First-principles data

Compound & Space group & System & Method & Remark & Result & experimental value \\
\hline
VPd$_{2}$Cu & #139 & - & PET-OMat-S (machine-learned potential) & - & enthalpy of formation -0.20 eV atom⁻¹ & - \\
La2O2Se & I4/mmm & +1% biaxial strain in the (001) plane & AM05 & - & theoretical lowest direct bandgap 2.493 eV & - \\
Cu$_{8}$Co & #139 & keeping the Cu$_{8}$Al lattice & PBEsol+DMFT & - & largest persistent d-electron local moment in the paramagnet 1.328 Bohr magnetons; largest instantaneous d-electron local moment 1.711 Bohr magnetons; quasiparticle mass renormalization 3.510 & - \\
HfTi2C & Cmmm & on the lattice of HfTi2O & r2SCAN & - & density of electronic states g(E) within roughly 0.2 eV on either side of the Fermi level 0.750 states/eV per atom; mean Fermi speed 3.162 10⁵ m/s & - \\
Zr$_{2}$Pt$_{2}$GaAs & #122 & - & r2SCAN & - & hole effective mass (harmonic mean over directions) 0.517 m_0 & - \\
AlVO$_{4}$ (aluminum vanadate) & #216 & - & PBEsol & - & theoretical band gap 3.40 eV & - \\
CN & #58 & - & PBEsol+D3 & without LO-TO splitting & highest phonon wavenumber at q = 0 (without LO–TO splitting) 1338 cm^-1 & CN (Pbca): highest zone-centre phonon 2340 cm⁻¹ (20 K, Raman spectroscopy) \\
Sc$_{2}$BAlN$_{4}$ & #156 & - & SevenNet-0 (machine-learned potential) & - & V/N 11.5 Å3/atom & - \\